Calculated properties

## InGa2AlAs4 (P-42m, no. 111), Sn on the In site (Sn_{In}), 1 in 4
HSE06 results
calculated widest band gap in the vicinity of the Fermi level: 1.122 eV
calculated E_LUMO − E_HOMO: 0.000 eV

## chalcopyrite AgGaSe2, Re on the Ag site (Re_{Ag}), 12.5% Re
optB88-vdW results
calculated widest band gap in the vicinity of the Fermi level: 0.267 eV
calculated E_LUMO − E_HOMO: 0.000 eV
lab value: undoped AgGaSe2 (I-42d): band gap 1.76 eV (powder, room-temperature reflectance)

## Ba2MnO3 (C2/c, no. 15), La on the Ba site (La_{Ba}) (site 2 of 2), 1 in 8
HSE06 results
remark: not the ground state; doubtful
calculated widest band gap in the vicinity of the Fermi level: 1.429 eV

## K2SrSnCl6 (R3, no. 146)
DD-r2SCANH results
calculated widest band gap in the vicinity of the Fermi level: 6.155 eV
calculated E_LUMO − E_HOMO: 6.155 eV

## CsKNa2Te2 (P4mm, no. 99), Br on the Te site (Br_{Te}) (site 2 of 2), 1 in 8
HSE06 results
calculated widest band gap in the vicinity of the Fermi level: 2.399 eV
calculated E_LUMO − E_HOMO: 0.000 eV

## Cd5HgSe6 (Cm, no. 8), Cu on the Cd site (Cu_{Cd}) (site 4 of 5), 1 in 15
r2SCAN+D4 results
calculated widest band gap in the vicinity of the Fermi level: 0.609 eV
calculated E_LUMO − E_HOMO: 0.000 eV

## Fr2MnCl4 (I4/mmm, no. 139), O on the Cl site (O_{Cl}) (next to 2 Mn), 1 in 16
DSH results
calculated widest band gap in the vicinity of the Fermi level: 5.125 eV
calculated E_LUMO − E_HOMO: 5.125 eV
total spin magnetic moment of the cell: 1 μ_B
maximum atom-resolved spin moment: 4.665 μ_B

## AgP2BiS6 (P-1, no. 2), Sb on the Bi site (Sb_{Bi}), 1 in 4
PBEsol results
calculated widest band gap in the vicinity of the Fermi level: 1.067 eV
calculated E_LUMO − E_HOMO: 1.067 eV
lab value: undoped AgP2BiS6 (P-1): band gap 1.7 eV (powder, 295 K, diffuse reflectance)

## Ti2Pt2InBi (Fdd2), Au substituting for Pt, 1 in 8
HSE06 results
remark: doubtful
calculated widest band gap in the vicinity of the Fermi level: 0.749 eV

## InGa3Al2P6 (C2, no. 5), neutral P interstitial (P_{i}), 36-atom cell
HSE06 results
remark: doubtful
calculated widest band gap in the vicinity of the Fermi level: 0.673 eV

## Ti4Pt4Ge3Si (Cm, no. 8), neutral Ti vacancy (V_{Ti}) (site 1 of 4), 36-atom cell
HSE06 results
calculated widest band gap in the vicinity of the Fermi level: 0.957 eV
calculated E_LUMO − E_HOMO: 0.176 eV

## RbCl2 (I4/mmm, no. 139), Se on the Cl site (Se_{Cl}) (6-fold site), 1 in 20
HSE06 results
calculated widest band gap in the vicinity of the Fermi level: 1.589 eV
total spin magnetic moment of the cell: 1 μ_B
maximum atom-resolved spin moment: 0.521 μ_B